DFT results

Compound & Space group & System & Functional & Remark & Result & measured \\
\hline
Ga$_{3}$AlSb$_{4}$ & P3m1 & - & AK13 & - & theoretical electronic band gap 0.74 eV & - \\
CsRbThPbS$_{4}$ & P2/m & - & mBEEF & - & formation energy from the elements -1.56 eV/atom & - \\
Lu$_{5}$In & P4/mmm & - & vdW-DF2 & - & V/N 29.1 Å³/atom & - \\
Ta$_{4}$AlW$_{5}$ & P4/mmm & +1% biaxial strain in the (001) plane & DFT (r2SCAN) & - & V/N 16.7 Å³/atom & - \\
Y$_{2}$B$_{2}$O$_{4}$SeS & Cm & - & DFT (r2SCAN) & - & formation energy from the elements -2.75 eV/atom & - \\
Sc$_{2}$GeMoO$_{8}$ & I-4 & - & DFT (r2SCAN) & - & theoretical min. direct gap 2.832 eV & - \\
FeCo$_{2}$Pt & P4/mmm & - & SevenNet-l3i5 (machine-learned potential) & - & V/N 12.2 Å³/atom & - \\
Pt10SnGe & P-1 & - & DFT (PBEsol) & - & compression modulus 244 GPa & - \\
rock-salt TiN & Fm-3m & +1% biaxial strain in the (111) plane & DFT (LDA) & - & electronic density of states near the Fermi level (within about 0.2 eV) 0.400 states/eV per atom; Fermi-surface average of v$_{F}$ 7.274 10⁵ m/s; strain energy 3.384 meV/atom; avg. in-plane stress (+ = tension) 5.999 GPa & - \\
TiRhIrIn & F-43m & - & DFT (PBEsol) & - & electronic density of states near the Fermi level (within about 0.2 eV) 0.942 states/eV per atom; Fermi-surface average of v$_{F}$ 2.542 10⁵ m/s & - \\
WSiO$_{4}$ & I4$_{1}$md & - & vdW-DF-C09 & doubtful: it includes the strain energy of another functional's geometry & formation energy from the elements -2.40 eV/atom & - \\
Pb$_{3}$SSe$_{2}$ & C2/c & - & DFT (r2SCAN) & doubtful & effective mass of electrons 0.16 m0 & - \\
Sc2PBi & P63/mmc & at 1.5 GPa & DFT (PBEsol) & without LO-TO splitting & highest phonon wavenumber at q = 0 (without LO–TO splitting) 348 cm^-1 & - \\
Zn7S6Te & Imm2 & - & PET-OMAD-S (machine-learned potential) & - & V/N 20.3 Å³/atom & - \\
Heusler MnPd$_{2}$In & - & at 2.5 GPa & LDA (VWN) & - & theoretical electronic band gap 0.00 eV & - \\
WNb$_{2}$Mo$_{5}$ & I4/mmm & - & PET-OMAD-S (machine-learned potential) & without LO-TO splitting & highest phonon wavenumber at q = 0 (without LO–TO splitting) 269 cm^-1 & - \\
Pd7In & Fm-3m & - & DFT (r2SCAN) & - & resistivity ρ at 300 K 15.8 micro-ohm cm & - \\
Ti4InSiN2 & P-6m2 & - & PBEsol+DMFT & - & largest long-lived d-shell local moment in the paramagnetic state 0.106 μB; largest instantaneous d-shell moment m$_{inst}$ 1.561 μB; quasiparticle mass renormalization 1.181 & - \\
B1 MgSe & - & - & PBEsol+D4 & - & ε(0) 16.3 & - \\
Zn4SSeTe2 & Cm & +1.5% uniaxial strain along [010] & DFT (LDA) & - & strain energy 1.282 meV/atom; tension-positive uniaxial stress 1.149 GPa & - \\
Bi$_{2}$S$_{2}$Se & Immm & - & PET-OMAD-S (machine-learned potential) & - & compression modulus 41 GPa & - \\
MgCuVO$_{4}$ & Cmcm & - & DD-r²SCANH & - & theoretical electronic band gap 2.92 eV & - \\
V6IrAu & Pm-3 & - & hybrid DFT (HSE06) & without LO-TO splitting & highest phonon wavenumber at q = 0 (without LO–TO splitting) 294 cm^-1 & - \\
Zn$_{2}$OS & Cm & - & DFT (PBEsol) & - & theoretical min. direct gap 0.787 eV & - \\
AgBeAs & P6$_{3}$/mmc & - & BEEF-vdW & - & V/N 17.4 Å³/atom & - \\
Ba$_{2}$SrH$_{3}$O$_{3}$Br$_{3}$ & R3 & +1% uniaxial strain along [11-20] & DFT (r2SCAN) & - & c 15.33 Å; mass density 4.250 g/cm^3; average distance from each atom to its closest neighbor 1.833 Å; minimum first-shell coordination distance d$_{min}$ of O 0.967 Å; maximum distance from O to its first-shell neighbors 0.967 Å; strain averaged over the two transverse directions -0.394 % & - \\
rhombohedral BaBiO$_{3}$ & - & - & hybrid DFT (HSE06) & - & V/N 16.4 Å³/atom & volume = 16.58 Å³/atom (diffraction) \\
Ti$_{2}$TaSi$_{6}$ & C222 & - & WC & - & formation energy from the elements -0.62 eV/atom & - \\
MgGeN2 & R3m & +1% uniaxial strain along [0001] & DFT (r2SCAN) & - & V/N 12.0 Å³/atom & - \\
Al3InPAsSb2 & Cm & - & hybrid DFT (HSE06) & - & effective mass of electrons 0.14 m0 & - \\
LiAgZnSiSe$_{4}$ & I-4 & - & PET-MAD-S 1.6+D3(BJ) (machine-learned potential) & - & V/N 22.8 Å³/atom & - \\
Y$_{2}$ScZrP$_{4}$ & P2/m & - & DFT (PBEsol) & - & formation energy from the elements -1.61 eV/atom & - \\